Calculated properties

| Compound | Space group | Case | Method | Remark | Result | experimental value |
|---|---|---|---|---|---|---|
| C3Cl3N3 | C2/c | - | SevenNet-0+D3(BJ) (machine-learned potential) | - | volume 17.4 Å³ per atom | C3Cl3N3 (Pmmn): volume = 21.63 Å³/atom (diffraction) |
| Cd2Pb3S3Se2 | R-3m | - | vdW-DF | doubtful: it includes the strain energy of another functional's geometry | formation energy -0.66 eV per atom | - |
| Cs2KCoC6N6 | Fm-3m | - | DD-r2SCANH | - | calculated smallest direct gap 9.694 eV | - |
| Mn2Fe3Ni2 intermetallic | I4mm | - | PBEsol | doubtful | lowest optical phonon at the zone centre (negative if imaginary) 100.0 cm⁻¹ | - |
| potassium peroxide (KO) | Cmce | - | LDA | - | mean electron effective mass 0.95 electron masses | - |
| Ge7Si | P-4m2 | - | PBEsol | - | volume 22.6 Å³ per atom | - |
| Ti5MoCu2 | I4/mmm | - | EAM (force field) | - | shear modulus (Hill average) 44.90 GPa; Young's modulus (Hill average) 119.6 GPa; elastic constant C11 198.4 GPa; elastic constant C12 49.08 GPa; elastic constant C13 106.2 GPa; elastic constant C33 144.6 GPa | - |
| BeAs2 | C2/c | -0.8% biaxial strain in the (001) plane | r²SCAN | doubtful | mean electron effective mass 0.40 electron masses | - |
| InAl2P3 | C2/m | at 1.5 GPa | PBEsol | doubtful | hole mass (harmonic mean over directions) 0.336 m_e | - |
| Hf3IrAu2Al3 | P-62m | at 12 GPa | vdW-DF-C09 | - | calculated band gap 0.00 eV | - |
| LiYNiSn intermetallic | F-43m | - | WC | - | volume 17.0 Å³ per atom | - |
| Sc2Ir3Sn2 intermetallic | R3m | - | v2-sregTM | - | density of states within about 0.2 eV of the Fermi level 0.366 states/eV per atom | - |
| Ga3BP4 | P-4m2 | Pmm2 order | GFN1-xTB (tight binding) | - | volume 19.8 Å³ per atom | - |
| BaSr2Bi2O6 | I4/mmm | - | PBEsol | - | volume 18.1 Å³ per atom | - |
| BaCa2GaO4F | I4/mcm | keeping the BaSr2GaO4F lattice | HSE06 | - | mean distance to the nearest neighbour 2.185 Å; mean distance from the Ca site to its 8 nearest neighbours 2.590 Å | - |
| calcium antimonide (CaSb4) | P21/c | - | r²SCAN | - | formation energy -0.39 eV per atom | - |
| Au7Co intermetallic | Fm-3m | keeping the Ir7Co lattice | HLE17 | - | density of states within about 0.2 eV of the Fermi level 0.947 states/eV per atom; spin polarisation near the Fermi level -72.48 %; largest spin moment on one atom 1.595 μB | - |
| InGaAl2P2SbAs | Cm | -3% biaxial strain parallel to (010) | PBEsol | - | volume 23.3 Å³ per atom | - |
| magnesium molybdenum fluoride (MgMoF6) | P-31c | - | CHGNet 0.3.0 (machine-learned potential) | - | lowest optical phonon at the zone centre (negative if imaginary) 78.24 cm⁻¹ | - |
| C4H6N4O3S2 | P-1 | at 1 GPa | r2SCAN+D3(BJ) | - | volume 9.9 Å³ per atom | C4H6N4O3S2 (P-1) at ambient pressure: volume = 10.81 Å³/atom (100 K, diffraction) |
| fluorite-type lead dioxide | - | external pressure of 4.5 GPa | LDA | - | density of states within about 0.2 eV of the Fermi level 0.212 states/eV per atom; mean Fermi velocity 2.287 10⁵ m/s | - |
| Ni2AgCu5 intermetallic | C2/m | uniaxial [001] strain of +3%, laterally clamped | r²SCAN | - | net magnetic moment 0.10 μB per atom | - |
| hcp copper | - | - | M11-L | - | density of states within about 0.2 eV of the Fermi level 0.280 states/eV per atom; mean Fermi velocity 11.67 10⁵ m/s | - |
| half-Heusler MgPtSn | - | - | MACE-MPA-0 (machine-learned potential) | - | shear modulus (Hill average) 27.47 GPa; Young's modulus (Hill average) 73.72 GPa; elastic constant C11 107.9 GPa; elastic constant C12 62.65 GPa; elastic constant C44 31.27 GPa; Poisson's ratio (Hill average) 0.342 | - |